GeSi2N4 (space group R3m) was studied in HSE06@PBE, where its theoretical E_gap equals 3.9 eV.
Within vdW-DF, Se4 Sn1 Ta1 (space group #164) is found to have a theoretical E_gap of 0.0 eV.
Cd5 Mg3 Te8 (space group #38) (Amm2 order with 38% unlike pairs) was studied in HSE06@PBE, where its theoretical E_gap equals 1.8 eV.
PdNi3Ag2Sn2 (space group Pm) (+1.5% biaxial strain in the (010) plane, other dimensions held) was studied in revPBE, where its theoretical E_gap equals 0.0 eV.
rock-salt gallium antimonide was studied in HSE06+D3(BJ), where its theoretical E_gap equals 0.0 eV. Experiment gives GaSb (phase not stated) a band gap of 0.7 eV (direct, Γ15v-Γ1c transition).
Within LDA, S1 Te1 W1 (space group #187) (remark: doubtful: the gap is so narrow that the bands may be crossed or inverted) is found to have a theoretical E_gap of 0.1 eV.
Within PBE+D3, CdZnTe2 (space group R3m) (-1.2% biaxial strain in the (0001) plane) is found to have a theoretical E_gap of 0.7 eV.
Within PBE+D3, P2 Pb1 Sn1 (space group #160) (+4.5% biaxial strain in the (0001) plane) is found to have a theoretical E_gap of 0.0 eV.
A 2D form of Mo2 S1 Se3 was studied in GGA-PBE, where its theoretical E_gap equals 1.5 eV.
Mo1 N2 V1 (space group #156) (-1.5% biaxial strain in the (0001) plane, other dimensions held) was studied in GGA-PBEsol, where its theoretical E_gap equals 0.0 eV.
As4 Ru1 (space group #14) (+2% biaxial strain in the (100) plane, other dimensions held) was studied in GGA-PBE, where its theoretical E_gap equals 0.0 eV.
Within GFN1-xTB (tight binding), Mo1 S2 Se2 W1 (space group #187) (+1% biaxial strain in the (0001) plane) (remark: doubtful: it relaxed to a cell whose proportions differ from the given one's by over 8%) is found to have a theoretical E_gap of 0.4 eV. In the lab, Mo1 S2 Se2 W1 (alloy, P63/mmc) shows an optical gap of 1.74 eV (nanostructure, UV-Vis absorbance).
Within r2SCAN+D3(BJ), LiOH (space group P4/nmm) (-2.4% uniaxial strain along [110]) is found to have a theoretical E_gap of 5.1 eV.
Within GGA-PBE, Cd1 Ge1 O4 Zn1 (space group #74) (+1.5% biaxial strain in the (010) plane, other dimensions held) is found to have a theoretical E_gap of 0.7 eV.
Within LDA, BaK2S2 (space group P-3m1) is found to have a theoretical E_gap of 2.5 eV.
A 2D form of Hf1 Sn1 Te4 was studied in GGA-PBE, where its theoretical E_gap equals 0.0 eV.
Within HSE06@PBE, wurtzite beryllium telluride (space group #186) (+1.5% uniaxial strain along [11-20]) is found to have a theoretical E_gap of 2.6 eV. When unstrained BeTe (zinc blende, F-43m) is measured, the band gap is 2.8 eV (300 K, indirect, optical reflection).
Within B3LYP, Al1 Ga1 In2 O6 (space group #8) is found to have a theoretical E_gap of 3.4 eV.
Within GGA-PBEsol, Ca1 Cd1 Pb1 (space group #189) (+1% uniaxial strain along [1-100]) is found to have a theoretical E_gap of 0.0 eV.
Within HSEsol, Ga3 In2 Sb5 (space group #119) (+2.4% biaxial strain in the (001) plane) (remark: doubtful: the step to a band edge, which was taken from another method's bands, may not hold here) is found to have a theoretical E_gap of 0.0 eV. As measured, unstrained Ga0.6In0.4Sb (alloy, F-43m) has a band gap of 0.4 eV (polycrystal, 300 K, electrical and optical).
Within HSEsol, α-PbO2-type germanium dioxide (space group #60) is found to have a theoretical E_gap of 3.7 eV. In the lab, GeO2 (rutile, P42/mnm) shows an optical gap of 5.35 eV (direct-allowed transition).
Within HSE, In1 N4 Sc1 Y2 (space group #119) (+4.5% biaxial strain in the (001) plane, other dimensions held) is found to have a theoretical E_gap of 1.8 eV.
Hf1 Nb3 O8 (space group #71) (at 12 GPa) was studied in rSCAN, where its theoretical E_gap equals 0.0 eV.
Ge1 O2 Sn1 (space group #129) was studied in HSE06@PBE, where its theoretical E_gap equals 0.9 eV.
As2 Ca1 Ir2 (space group #139) (on the lattice of CaCo2As2) was studied in r²SCAN, where its theoretical E_gap equals 0.0 eV.
As1 In4 P1 Sb2 (space group #156) (-2.25% biaxial strain in the (0001) plane, other dimensions held) was studied in r2SCAN+rVV10, where its theoretical E_gap equals 0.0 eV.
Within HSE06@PBE, Al3 In1 O6 (space group #146) (+2.4% biaxial strain in the (0001) plane) is found to have a theoretical E_gap of 5.0 eV.
Within HSE, GaBN2 (space group Pmm2) is found to have a theoretical E_gap of 3.7 eV.
Within GGA-PBE, Al1 As3 Ga2 (space group #44) is found to have a theoretical E_gap of 0.6 eV.
Within PBE0@PBE, As1 Ga1 In2 P2 (space group #44) is found to have a theoretical E_gap of 1.8 eV.
Within WC, Ge1 Si3 (space group #63) (+3% uniaxial strain along [001]) is found to have a theoretical E_gap of 0.2 eV.
Within HSE06@PBE, Ga2BP3 (space group P3m1) is found to have a theoretical E_gap of 1.6 eV.